{"formula": "Cd12Ag21Cs4", "sg": "P-3", "xc": "r2SCAN+rVV10", "density [g/cm3]": 6.88, "energy relative to the most stable decomposition products [meV atom⁻¹]": 28, "cohesive energy per atom [eV/atom]": 2.34, "N(E_F) [per eV per atom]": 0.33}
{"formula": "Zn2Ti3O8", "sg": "P63mc", "xc": "DFT (r2SCAN)", "density [g/cm3]": 4.72, "energy relative to the most stable decomposition products [meV atom⁻¹]": 42, "cohesive energy per atom [eV/atom]": 5.84, "measured": "ZnTi1.5O4 (alloy, spinel, Fd-3m): density = 4.52 g/cm³ (X-ray density)"}
{"formula": "aluminium orthovanadate", "sg": "I-43d", "xc": "DFT (r2SCAN)", "theoretical band gap E_g [eV]": 3.98}
{"formula": "LiCaCuSi", "sg": "Pmmn", "case": "(011) surface", "xc": "DFT (r2SCAN)", "surface energy γ [J/m²]": 0.67}
{"formula": "Zr2KO2N", "sg": "P6_3mc", "xc": "DFT (r2SCAN)", "bulk elastic modulus [GPa]": 145}
{"formula": "NbO(AsO4)", "sg": "Pna21", "xc": "DFT (r2SCAN)", "bulk elastic modulus [GPa]": 56}
{"formula": "orthorhombic perovskite strontium hafnium oxide", "sg": "Pnma", "xc": "hybrid DFT (HSE06)", "theoretical minimum direct energy gap [eV]": 5.86, "bandgap calculated with spin–orbit coupling (SOC) [eV]": 5.75, "measured": "SrHfO3 (Pnma): band gap = 6.1 eV (film, spectroscopic ellipsometry)"}
{"formula": "anti-K2NiF4-type Sr4Sb2O", "xc": "DFT (r2SCAN)", "volume per atom [Å³ per atom]": 30.6}
{"formula": "Hf3C2N", "sg": "P-3m1", "case": "(10-12) surface", "xc": "RPBE", "ΔE_H (RPBE) [eV]": 0.03}
{"formula": "Li4Mg5Zn16Se21Cl4", "sg": "I-4m2", "xc": "DFT (r2SCAN)", "formation energy per atom [eV/atom]": -1.11}
{"formula": "RuHf11N16", "sg": "P2", "xc": "r2SCANh", "formation energy per atom [eV/atom]": -1.57}
{"formula": "CsReO4", "sg": "Pbcn", "case": "(010) surface", "xc": "r2SCAN+rVV10", "E_vac − E_VBM [eV]": 7.54}
{"formula": "Hf2Ni", "sg": "I4/mcm", "case": "(211) surface, no spin", "xc": "DFT (r2SCAN)", "surface energy γ [J/m²]": 2.02}
{"formula": "PtTi4O10", "sg": "P42/mnm", "xc": "r2SCAN+U", "bulk elastic modulus [GPa]": 240}
{"formula": "MoTbSi", "sg": "P4/nmm", "case": "(001)-oriented surface", "xc": "DFT (r2SCAN)", "surface energy γ [J/m²]": 1.09}
{"formula": "CdAg2O4", "sg": "I4_1/amd", "xc": "hybrid DFT (HSE06)", "minimum vertical separation between the two lowest conduction bands near the CBM (HSE06, up to 5 eV) [eV]": 0.00}